HSE06 hybrid DFT gives CrSe2 (space group P-3m1) a calculated energy band gap of 0.00 eV. In the lab, CrSe2 (1H (trigonal prismatic) monolayer, P63/mmc) shows a band gap of 0.75 eV (monolayer, film, nanostructure, scanning tunneling spectroscopy). r2SCAN meta-GGA predicts that Al<sub>3</sub>La<sub>4</sub>Zn (space group R-3m, rhombohedral) has a worst-axis resistivity scaling figure of merit ρ<sub>0</sub> × λ of 39.0 ×10⁻¹⁶ Ω m². r2SCAN meta-GGA gives ordered Ba<sub>0.5</sub>Sr<sub>0.5</sub>Rh<sub>2</sub>Sn (space group P-6m2, hexagonal) a 450 nm reflectance of 48 %, a 550 nm reflectance of 46 %, a 633 nm reflectance of 50 % and a 650 nm reflectance of 52 %. r2SCAN+U+rVV10 gives As<sub>2</sub>Cl<sub>12</sub>Cs<sub>4</sub>Mn (space group R-3m, rhombohedral) a formation energy per atom of -1.65 eV/atom. r2SCAN meta-GGA gives MoCrPd6 (space group P4/mmm) an intraband plasma frequency of 3.31 eV, a square root of the mean-square Fermi velocity of 4.13 ×10⁵ m/s, a resistivity–mean free path product (ρλ) of 19.8 ×10⁻¹⁶ Ω m², a lowest free-carrier plasma energy of 2.04 eV, a maximum plasma frequency of 3.79 eV and a product of resistivity and electron mean free path along the most favourable axis of 15.1 ×10⁻¹⁶ Ω m². r2SCAN meta-GGA gives Pd4S (space group P-421c) a nearest-neighbour bond length d(Pd–S) of 2.34 Å. r2SCAN meta-GGA predicts that CuPd<sub>3</sub>Sc<sub>2</sub> (space group P-3m1, trigonal) has an ε<sub>2</sub>^inter(3 eV) of 9.7 and an ε<sub>2</sub>^inter(5 eV) of 9.9. r2SCAN+rVV10 gives LaCuTeSe (space group P21/c) a nearest-neighbour bond length d(Cu–Se) of 2.44 Å, a nearest-neighbour bond length d(Cu–Te) of 2.64 Å and a nearest-neighbour bond length d(La–Se) of 2.98 Å. r2SCAN meta-GGA predicts that CoGe<sub>2</sub>IrLi<sub>2</sub>Ti<sub>2</sub> (space group P-4m2, tetragonal) has an electron effective mass for density of states calculations of 7.3 mₑ, a N<sub>C</sub> (300 K) of 5e+20 cm^-3, a spacing of the two lowest CBs of 0.11 eV, a hole effective mass of 1.7 mₑ, a hole DOS effective mass of 3.0 mₑ and an effective density of states for holes at T = 300 K of 1.3e+20 cm^-3. r2SCAN+SOC gives ordered Mg<sub>0.25</sub>Zn<sub>0.75</sub>Se (space group P-43m, cubic) a depth of the split-off band below the valence-band maximum of 0.37 eV, a spin splitting ΔE<sub>VB</sub> of 0.00 meV and a magnitude of the conduction-band spin splitting of 0.00 meV. r2SCAN meta-GGA gives MnP-type AsFe an average QTAIM charge of Fe of 0.47 e and an average QTAIM charge of As of -0.47 e. r2SCAN meta-GGA gives Hf<sub>6</sub>InSb<sub>2</sub> (space group P-62m, hexagonal) a Sb 5s orbital occupancy per atom of 1.4, an antimony 5s band centre (filled states only, Fermi level at zero) of -10.67 eV, a Sb 5p orbital occupancy per atom of 3.6 and an antimony 5p band centre (filled states only, Fermi level at zero) of -4.04 eV. HSE06 hybrid DFT predicts that K3Na2PuO6 (space group C2/m) has a calculated minimum direct band gap of 3.56 eV. r2SCAN shifted to the HSE06 gap gives MnN<sub>8</sub>Na<sub>4</sub>Np<sub>3</sub> (space group P-1, triclinic) a static index of refraction (electronic only) of 2.85, an electronic part of the relative permittivity (ε<sub>el</sub>) of 8.11, a birefringence in the long-wavelength limit of 1.139, a birefringence Δn at 589 nm of 2.197, an absorption threshold for vertical transitions at α = 1 μm⁻¹ of 1.54 eV and a calculated energy difference ΔE (absorption onset minus band gap) of 0.01 eV. r2SCAN meta-GGA predicts that Al<sub>4</sub>La<sub>2</sub>NiPt<sub>3</sub> (space group P-4m2, tetragonal) has an ε<sub>2</sub>^inter(0.5 eV) of 74, an ε<sub>2</sub>^inter(0.75 eV) of 50, an ε<sub>2</sub>^inter(1 eV) of 36, an ε<sub>2</sub>^inter(1.25 eV) of 19, an ε<sub>2</sub>^inter(1.5 eV) of 19 and an ε<sub>2</sub>^inter(2 eV) of 14. r2SCAN+U+rVV10 predicts that Br<sub>7</sub>Li<sub>2</sub>Mn<sub>2</sub> (space group C2/m, monoclinic) has an electron band mass of 1.70 mₑ. r2SCAN meta-GGA predicts that Br<sub>2</sub>F<sub>3</sub>Pu<sub>2</sub> (space group C2/m, monoclinic) has an electron effective mass for density of states calculations of 20 mₑ, a N<sub>C</sub> (300 K) of 2.3e+21 cm^-3, a splitting between the lowest CB and the next like-spin CB of 0.00 eV, a hole effective mass of 17 mₑ, a hole DOS effective mass of 16 mₑ and an effective density of states for holes at T = 300 K of 1.6e+21 cm^-3. r2SCAN meta-GGA gives Al<sub>2</sub>Pt<sub>2</sub>Sc (space group P2<sub>1</sub>/m, monoclinic) a ħω_p (intraband, unscreened) of 3.20 eV, a minimum unscreened plasma energy over polarizations of 1.96 eV, a ħω of the lowest plasmon of 16.90 eV, a solar absorptance at zero transmittance of 47 %, a luminous transmittance T<sub>lum</sub> for a 10 nm thin film of 25 % and a hyperbolic window width of 0.00 eV. r2SCAN meta-GGA predicts that Au<sub>3</sub>Ba<sub>2</sub>GeSn<sub>4</sub> (space group P-4m2, tetragonal) has an intraband plasma frequency of 3.62 eV, a square root of the mean-square Fermi velocity of 5.53 ×10⁵ m/s, a resistivity–mean free path product (ρλ) of 23.1 ×10⁻¹⁶ Ω m², a lowest free-carrier plasma energy of 2.17 eV, a maximum plasma frequency of 4.16 eV and a product of resistivity and electron mean free path along the most favourable axis of 18.2 ×10⁻¹⁶ Ω m². r2SCAN meta-GGA gives Au<sub>4</sub>Ca<sub>3</sub> (space group R-3, rhombohedral) an Au–Au nearest-neighbor distance of 2.94 Å and a nearest-neighbour bond length d(Ca–Au) of 2.94 Å. r2SCAN+U predicts that Ca<sub>2</sub>NbO<sub>6</sub>V (space group P2<sub>1</sub>/c, monoclinic) has an electron effective mass for density of states calculations of 1.9 mₑ, a N<sub>C</sub> (300 K) of 6.4e+19 cm^-3, a splitting between the lowest CB and the next like-spin CB of 0.15 eV, a hole effective mass of 7.7 mₑ, a hole DOS effective mass of 9.4 mₑ and an effective density of states for holes at T = 300 K of 7.3e+20 cm^-3. r2SCAN meta-GGA gives BaLaPd2Sn4 (space group Amm2) a stiffness coefficient c<sub>11</sub> of 117 GPa, a stiffness coefficient c<sub>12</sub> of 35.0 GPa, a stiffness coefficient c<sub>13</sub> of 65.3 GPa, a stiffness coefficient c<sub>22</sub> of 93.2 GPa, a stiffness coefficient c<sub>23</sub> of 51.9 GPa and a stiffness coefficient c<sub>33</sub> of 106 GPa. r2SCAN+SOC gives AsMnRb (space group P4/nmm, tetragonal) a MAE per unit volume of 0.48 MJ/m³ and a MCA energy of 0.23 meV per magnetic atom. r2SCAN meta-GGA predicts that C14 Al<sub>2</sub>Zr has a shear modulus of 99.3 GPa, an elastic modulus of 234 GPa, a Poisson's ratio of 0.18, a crystal density of 4.57 g/cc, an incompressibility K of 122 GPa and a universal anisotropic index of 0.02. Measurements on it find a density of 4.56 g/cm³ (C14, MgZn2 type Laves phase, calculated from X-ray cell).